Calculated properties

| crystal | space group | system | theory | remark | calculated band gap [eV] | experiment |
|---|---|---|---|---|---|---|
| Ag5 Cl2 P1 S4 | Amm2 | shear strain of +3.38% between the [001] and [100] directions | PBE0@PBE | - | 3.33 | unstrained Ag5 Cl2 P1 S4 (Amm2): band gap = 2.71 eV (powder, UV-vis-NIR diffuse reflectance) |
| MgZn2O3 | I-4m2 | - | SCAN | - | 1.89 | MgZn2O3 (alloy, P63mc): band gap = 3.99 eV (film, optical transmission) |
| C40 moly disilicide | - | - | PBE | doubtful: the gap is so narrow that the bands may be crossed or inverted | 0.06 | - |
| K2 Nb1 O6 Ta1 | P4mm | ε_biax = -1% in the (001) plane | GW (G0W0 from PBE) | - | 2.85 | unstrained KTa0.5Nb0.5O3 (alloy): band gap = 3.6 eV |
| Ba3RhMn2O9 | R3m | - | rSCAN | - | 0.00 | - |
| B3 In1 N4 | Imm2 | - | WC | doubtful: the gap is so narrow that the bands may be crossed or inverted | 0.11 | - |
| Li2TaNbO6 | R3 | +2% uniaxial strain along [0001] | HSE06@PBE | - | 5.43 | - |
| C1 N3 Ru3 Ti1 | P3m1 | - | PBE | - | 0.00 | - |